At the PBE level, a 2D sheet of Cl2Co (+1.5% uniaxial strain along a shortest lattice vector, other dimensions held) shows a magnetic moment per atom of 1.00 Bohr magnetons per atom.

According to PBE, monoclinic Al5CoCu3 in P2/m has a magnetic moment per atom of 0.06 Bohr magnetons per atom.

At the PBE level, orthorhombic CoMnNiPd in Pmm2 (-3% biaxial strain in the (001) plane) shows a magnetic moment per atom of 1.58 Bohr magnetons per atom.

According to PBEsol, monoclinic NiO4W in P2/c (spins ferromagnetic) has a magnetic moment per atom of 0.33 Bohr magnetons per atom.

According to PBE, face-centered cubic Ni has a magnetic moment per atom of 0.62 Bohr magnetons per atom. Experimentally, Ni (Fm-3m) has a saturation moment per atom of 0.6155 μB.

At the LDA level, L10 NiFe in P4/mmm shows a magnetic moment per atom of 1.47 Bohr magnetons per atom. Measurements on NiFe (alloy, Fm-3m) find a saturation moment per atom of 1.64 μB (magnetic induction).

According to LDA, MnCoNi2 in Pmmm (-4.5% uniaxial strain along [001]) has a magnetic moment per atom of 0.00 Bohr magnetons per atom.

At the LDA level, tetragonal CrGaMn2N in P4_2/mmc shows a magnetic moment per atom of 0.31 Bohr magnetons per atom.